Computed values

compound  space group  system  functional  remark  result  lab value
Lu5C  R-3m  on the lattice of Sc5C  r2SCAN meta-GGA  -  DOS near E_F (about ±0.2 eV) 0.895 states/eV per atom  -
Mn4S3Se  Cm  -  r2SCAN meta-GGA  not the ground state  highest spin magnetic moment among all atomic sites 4.496 Bohr magnetons  -
C2InNb4Te  P-6m2  -  rSCAN  -  DOS near E_F (about ±0.2 eV) 0.488 states/eV per atom  -
HfSiO4  I41/amd  -2% uniaxial strain along [110]  r2SCAN meta-GGA  -  lattice constant a 6.557 angstrom; lattice constant c 5.987 angstrom; density 6.987 g cm⁻³; mean nearest-neighbor separation 1.703 angstrom; shortest O nearest-neighbour distance 1.622 angstrom; longest O bond length in the first coordination shell 1.622 angstrom  HfSiO4 (zircon-type tetragonal, I41/amd): a = 6.572, c = 5.963 Å (earlier structure determination); unstrained HfSiO4 (tetragonal, I41/amd): density 7 g/cm³ (298 K)